Calculated properties

Formula; Symmetry; Case; Method; Calculated band gap [eV]; experiment
MgPd₂As(001) slab; Cmcm, orthorhombic; 7.2 Å film; DFT-PBEsol; 0.0; -
IrCu; P4/nmm; (101) surface, 10.1 Å film; DFT-HSE06; 0.0; -
PdAuSb₂(101̄0) slab; P3̄m1, trigonal; 14.7 Å film; DFT-HSE06; 0.0; -
La₂AlSi(010) slab; Amm2, orthorhombic; 11.2 Å film; HISS+SOC; 0.0; -
NdZnAsO; P4/nmm, tetragonal; -; PBEsol+U; 0.6; band gap 1.9 eV (optical)
ordered Cs₀.₂₅K₀.₂₅Rb₀.₅CaAs; I4mm, tetragonal; -; DFT-r2SCAN; 1.9; -
Fe₂Co₂Al₇(010) slab; C2/m, monoclinic; 7.4 Å film; PBEsol+DMFT; 0.0; -
TiTaMo₂(110) slab; Cmcm, orthorhombic; 10.3 Å film; DFT-r2SCAN; 0.0; -
RbHgBiBr6; P312; (11-20) surface, 3.7 Å film; HSEsol; 3.7; -
Ca₄AuAgN₂(010) slab; Amm2, orthorhombic; 8.8 Å film; DFT-PBEsol; 0.0; -
Ru₂Co₂NiAl₅; -; (112̄0) thin film, about 8 Å thick (on the ordered crystal's own axes), with Ga for the outermost Al; DFT-HSE06; 0.0; -
Pb₄MgTe₃Se₂; I4mm, tetragonal; -; WC; 0.8; -